Simulation summary

[LDA] FeB, (001) film, about 7 Å thick: calculated VBM–CBM gap = 0.00 eV
[GGA-PBEsol] Sn2SeSTe2, two-dimensional structure (remark: doubtful: it includes the strain energy of another functional's geometry): mixing enthalpy ΔH_mix with respect to SnSeTe and SnSTe in the same 2D structure = 1.531 meV atom⁻¹
[MACE-MPA-0 (machine-learned potential)] triclinic OsRu3GeSn3 (P1): K0 = 153 GPa
[optB88-vdW] MgPt2Al, thin film exposing the (001) face, around 10 Å in thickness, indices relative to the ordered structure's axes (remark: doubtful): N(E) within ~0.2 eV of EF = 0.396 states/eV per atom
[GGA-PBE] PtS2, sheet: calculated VBM–CBM gap = 1.83 eV
[PET-OMat-S (machine-learned potential)] Sc2Ni2Sn (P4/mbm): V/N = 17.1 Å³/atom; vs measured: volume = 17.00 Å³/atom (diffraction)
[GGA-PBE] orthorhombic MgCu2O3(010) surface (Pmmn), 9.5 Å slab: surface energy = 1.21 J m⁻²
[r²SCAN] LiSi2N3 (Cmc21), (110) surface, 13.8 Å film: CBM depth below vacuum = 1.46 eV
[rVV10] monoclinic Ge4SSe3 (Pm), Cl_Se center (site 1 of 3), 16.7% Cl doping: unit-cell parameter a = 4.548 Å, lattice constant b = 3.822 Å, c = 11.08 Å, doped-site bond distance d_avg, averaged over the 3 nearest neighbours = 2.942 Å, relative change in volume per atom = -1.314 %
[B3LYP] rhombohedral Cu3VSeS3 (R3m) (remark: doubtful: it includes the strain energy of another functional's geometry): energy of mixing ΔE_mix (reference states: Cu3VS4 and Cu3VSe4, both in space group P-43m) = -0.186 meV atom⁻¹
[GGA-PBEsol] Pb4Hf2TiSnO12 (I4mm): conduction-band effective mass = 0.31 m₀
[r²SCAN] triclinic WMo2AlN4 (P1), C_N center (next to 1 Mo and 2 W), on 1 of 12 sublattice sites (remark: doubtful: it includes the strain energy of another functional's geometry): substitutional energy = 1.24 eV
[r²SCAN] Cd2I3Cl, two-dimensional structure: unit-cell parameter a = 8.353 Å, average nearest-neighbor distance ⟨dNN⟩ = 2.882 Å, thickness excluding van der Waals radii = 3.525 Å, average distance between I and its 3 nearest neighbours = 2.987 Å
[GGA-PBE] orthorhombic FeNiB2(100) surface (Pmn2_1), 6.1 Å slab (remark: doubtful): average nearest-neighbor distance ⟨dNN⟩ = 1.927 Å, slab thickness between the outermost nuclei = 4.661 Å, separation of the closest pair of atoms = 1.787 Å
[r²SCAN] monoclinic Ge3Si3N8 (Pm), O_N center (site 4 of 8), on 1 of 16 sublattice sites: unit-cell parameter a = 7.844 Å, lattice constant b = 3.000 Å, c = 7.904 Å, doped-site bond distance d_avg, averaged over the 3 nearest neighbours = 1.873 Å, relative change in volume per atom = 1.467 %
[rev-vdW-DF2] SnPtS2Se2 (P3m1): unit-cell parameter a = 3.711 Å, c = 11.31 Å
[r²SCAN] Ta2O5 (Cmmm), (010) surface, 19.7 Å film: average nearest-neighbor distance ⟨dNN⟩ = 1.933 Å, slab thickness between the outermost nuclei = 17.57 Å, separation of the closest pair of atoms = 1.882 Å
[LDA] bct indium(100) surface, 10.1 Å slab (remark: doubtful): N(E) within ~0.2 eV of EF = 0.561 states/eV per atom
[HSE06@PBE] In4TeSeS2, two-dimensional structure (remark: doubtful): CBM depth below vacuum = 4.38 eV
[MACE-MPA-0 (machine-learned potential)] KSbSe2 (P2/c), Br substituting for Se (site 2 of 2), 1 in 16: substitutional energy = -0.68 eV
[WC] monoclinic Al2GeSiO7(010) surface (Cm), 11.8 Å slab: valence band maximum below the vacuum level = 7.06 eV
[GGA-PBEsol] orthorhombic perovskite strontium hafnate(001) surface (Pnma), 11.5 Å slab: surface energy = 1.35 J m⁻²
[GGA-PBE] Ga5Al2As7 (Cm), neutral Ga vacancy (site 4 of 5), 42-atom cell: total magnetic moment per cell = 1 μ_B, largest atomic spin magnetic moment = 0.100 μ_B
[GGA-PBE] monoclinic ScB2N3(110) surface (C2/m), 7.6 Å slab: average nearest-neighbor distance ⟨dNN⟩ = 1.517 Å, slab thickness between the outermost nuclei = 7.371 Å, separation of the closest pair of atoms = 1.309 Å
[GGA-PBEsol] orthorhombic Ga4Al2P3N3 (C222): conduction-band effective mass = 0.16 m₀
[HSEsol] orthorhombic Pb2ZrTiO6 (PZT 50/50) (Pmm2), neutral V_Pb center, 30-atom supercell: calculated energy separation between the highest filled and lowest empty states = 2.095 eV
[r²SCAN] rhombohedral ZnHfO3 (R3c): conduction-band effective mass = 0.41 m₀
[rev-vdW-DF2] Te5Se3 (I4/mmm): V/N = 29.5 Å³/atom
[r²SCAN] trigonal SnSi3(11-20) surface (P3m1), H-capped slab of thickness 12.2 Å: valence band maximum below the vacuum level = 4.55 eV
[GGA-PBE] trigonal CdZn5S5Se (P3m1), neutral V_Zn center (site 1 of 5), 36-atom supercell (remark: doubtful: the moment doesn't fit the electron count, so bands are partly filled on this k-mesh): calculated widest DOS gap near the Fermi level EF = 1.292 eV, calculated energy separation between the highest filled and lowest empty states = 0.000 eV
[optB88-vdW] 3R-gallium selenide, two-dimensional structure, 2 monolayers: valence band maximum below the vacuum level = 5.80 eV; vs measured: GaSe (P-6m2): ionisation energy = 5.4 eV (ultraviolet photoemission in ultrahigh vacuum)
[SevenNet-0 (machine-learned potential)] trigonal HfWC (P3m1): softest optical mode frequency at q = 0 (negative if unstable) = 110.0 cm⁻¹